Crystal & Symmetry & System & Functional & Remark & Result & lab value \\
\hline
Ni3Ti-type TiPd$_3$ & - & - & r²SCAN & - & net magnetization 0.00 μB per atom & - \\
monoclinic Pd$_5$Te & C2/m & - & r²SCAN+rVV10 & - & average volume per atom 16.0 Å³/atom & - \\
InAl4As5 & Imm2 & - & r²SCAN+rVV10 & - & density ρ 4.19 g/cm3; E$_{compound}$ − E$_{competing}$ phases 6 meV per atom; E$_{coh}$ 3.85 eV/atom & - \\
olivine-type Mg$_2$SiS$_4$ & - & temperature: 300, mass of: S, mass: 16.0 & Boltzmann equation in r²SCAN, with S's mass set to 16 & - & orientation-averaged phonon thermal conductivity at 300 K from the Boltzmann transport equation using r²SCAN and a modified mass for one element 5.59 W/m·K; largest eigenvalue of κ$_{lat}$ (r2SCAN, phonon BTE, T = 300 K, one element's mass altered) 7.50 W/m·K; r2SCAN BTE phonon thermal conductivity κ$_{ph}$ in the direction of poorest heat conduction at 300 K, with one element assigned a different mass 3.89 W/m·K; κ$_{lat}$ anisotropy ratio (max/min) at 300 K from the r2SCAN phonon BTE with mass substitution on a single element 1.93; r2SCAN BTE isotope-pure κ$_{ph}$ at T = 300 K, averaged over directions, with one element assigned a different mass 5.66 W/m·K; mean relative phonon linewidth at 300 K (BTE, r2SCAN, one element's mass changed) 1.80 % & - \\
orthorhombic BaIn$_2$Te$_2$S$_2$ & Cccm & - & AMSET without the carriers' screening of phonons (r²SCAN's bands fitted to HSE06's, with spin-orbit coupling) & - & AMSET-calculated electron mobility μ$_e$ at 600 K 8 cm²/(V s); peak n-type thermoelectric power factor S²σ at 600 K from AMSET 6.4 μW/(cm K²); n-type Seebeck coefficient S (10¹⁹ cm⁻³, 600 K, AMSET) -403 μV K⁻¹; peak n-type ZT at 600 K with an assumed lattice thermal conductivity 0.29; second-best-axis μ$_n$ at 600 K computed with AMSET 9 cm²/(V s); polar optical phonon scattering rate of electrons in the pure crystal at 600 K 326.1 per ps & - \\
monoclinic Rb$_3$Ag$_2$F$_6$ & C2/c & - & r²SCAN & - & average volume per atom 18.6 Å³/atom & - \\
monoclinic Ag$_2$PbCdTe$_3$S(11$\bar{2}$) surface & Cm & - & r²SCAN+rVV10 & - & specific surface energy 0.39 J m-2 & - \\
Mn2V3O8 & P31c & - & r²SCAN+U & - & average volume per atom 11.1 Å³/atom & - \\
monoclinic Dy$_2$MgTiO$_6$ & P2$_1$/c & - & r²SCAN+rVV10 & - & low-frequency dielectric constant 22.4 & static permittivity 23 (ceramic, at 10 GHz) \\
Cu2MgSiTe4 & I-42m & - & HSEsol, of the electrons alone, at long wavelengths & - & refractive index n 2.851; n$_{max}$ − n$_{min}$ 0.120 & - \\
orthorhombic CsErCdTe$_3$(010) surface & Cmcm & - & r²SCAN & may be polar & specific surface energy 0.55 J m-2 & - \\
trigonal K$_3$ScNb$_2$O$_8$ & P$\bar{3}$m1 & - & r²SCAN & - & ΔE$_f$ -2.82 eV/atom & - \\
orthorhombic Rb$_2$PdP$_2$ & Cmcm & - & HSE & - & ΔE$_f$ -0.61 eV/atom & - \\
alpha-strontium germanate & - & - & r²SCAN & - & bulk modulus K 71 GPa & SrGeO3 (Pm-3m): bulk modulus 194 GPa (powder X-ray diffraction in a diamond anvil cell) \\
tetragonal ZnGa$_2$GeN$_4$ & I$\bar{4}$2m & - & HSE & - & average volume per atom 11.3 Å³/atom & - \\
trigonal Na$_6$OTe$_2$ & P$\bar{3}$m1 & temperature: 300, grain: 20 & GGA-PBEsol & - & phonon thermal conductivity κ$_{ph}$ in the best heat-conducting direction at 300 K (Boltzmann transport, PBEsol functional) 1.11 W/m·K; PBEsol-BTE mean phonon thermal conductivity at 300 K neglecting phonon-isotope scattering 0.98 W/m·K; 4ph share of the total scattering rate of heat-carrying phonons in a PBEsol phonon BTE calculation at 300 K 18.7 %; phonon mean free path at 50% cumulative lattice thermal conductivity at 300 K (BTE, PBEsol) 6.8 nm; a-axis lattice thermal conductivity at 300 K (BTE, PBEsol) 0.91 W/m·K; κ$_{ph}$,b (300 K, PBEsol BTE) 0.91 W/m·K & - \\
monoclinic Mg$_2$CdSe$_3$ & Cc & - & an optimally tuned hybrid (PBE-based) & - & tuned fraction of short-range exact exchange 38.6 %; spread Ω of the Wannier function used in the optimal tuning 2.63 Å² & - \\
orthorhombic Cu$_2$ZnIn$_2$Se$_5$ & C222$_1$ & - & HSE & - & average volume per atom 24.5 Å³/atom & - \\
tetragonal Lu$_2$TeO$_6$ (lutetium tellurate) & P4$_2$/mnm & - & r²SCAN & - & phonon mean free path at which the normalized cumulative κ$_L$ reaches 0.5 (BTE with r2SCAN, T = 300 K) 75.1 nm; r2SCAN-BTE orientationally averaged lattice thermal conductivity at 300 K in the isotopically pure limit 14.19 W/m·K; four-phonon (4ph) share of scattering among the phonons responsible for heat transport at 300 K from the Peierls–Boltzmann equation in r2SCAN 5.0 % & - \\
fcc copper(111) surface & - & - & GGA-PBEsol & - & WF 4.96 eV & work function 4.94 eV (fcc, (111) face, photoemission spectral width with He I) \\
antiperovskite Mg$_3$AsN & Pm$\bar{3}$m & - & HSEsol & - & average volume per atom 14.6 Å³/atom & - \\
monoclinic NbMoSe$_4$ & Cm & - & optB86b-vdW & - & net magnetization 0.00 μB per atom & - \\
orthorhombic Tm$_6$Pd$_2$Al & Immm & - & r²SCAN & - & mean interband contribution to Im ε between 800 and 2500 nm 41.7; ⟨σ$_{abs}$⟩/V over the 700–1350 nm band for a small sphere in H₂O 5.1 μm² per μm³; ⟨σ$_{abs}$⟩/V over the 400–700 nm band for a small sphere in H₂O 20.2 μm² per μm³ & - \\
orthorhombic Sc$_2$S$_3$ (scandium(III) sulfide) & Fddd & - & r²SCAN+rVV10 & - & ΔE$_f$ -2.21 eV/atom & formation enthalpy -1171.5 kJ/mol, or -2.4284 eV/atom (298 K) \\
Ba3Lu2In2O9 & R32 & - & r²SCAN & - & highest piezoelectric coupling k² for thickness-shear vibration 0.9 % & - \\
monoclinic Gd$_2$Cl$_3$ (gadolinium sesquichloride) & C2/m & - & r²SCAN & - & average volume per atom 27.5 Å³/atom & volume 26.74 Å³/atom (diffraction) \\
orthorhombic MgAlO(BO$_3$) & Ccc2 & - & HSE & - & theoretical band-gap energy 6.53 eV & - \\
MnPtSb & F-43m & - & r²SCAN & - & density ρ 10.28 g/cm3; E$_{compound}$ − E$_{competing}$ phases -41 meV per atom; E$_{coh}$ 4.41 eV/atom; total DOS at the Fermi energy 0.30 per eV per atom & density 10.38 g/cm³ (C1b, slowly cooled from 850 C, ordered) \\
monoclinic Sr$_9$Cu$_2$Zn$_4$O$_{14}$ & C2/m & - & TASK & - & theoretical TASK lowest direct band gap minus fundamental band gap 0.00 eV & - \\
C49 hafnium disilicide & - & - & GGA-PBEsol & - & ΔE$_f$ -0.66 eV/atom & - \\
tetragonal AgCd$_2$AlTe$_4$ & I$\bar{4}$2m & - & r²SCAN & - & electronic part of the relative permittivity at the r²SCAN level 7.53 & - \\
trigonal CaCdSeS & P3m1 & - & Boltzmann equation in r²SCAN+rVV10 & - & wave-like tunneling fraction of the lattice thermal conductivity at 300 K from the Boltzmann transport equation with r2SCAN 2.98 %; lattice thermal conductivity anisotropy ratio κ$_{max}$/κ$_{min}$ at 300 K (BTE, r2SCAN) 1.46; κ$_{lat}$ along the lowest-conductivity axis (T = 300 K, BTE, r²SCAN) 2.71 W/m·K; mean relative spectral width of the phonon modes at 300 K from Boltzmann transport theory at the r²SCAN level 3.31 %; r²SCAN+rVV10 κ$_l$,avg at T = 300 K 3.55 W/m·K & - \\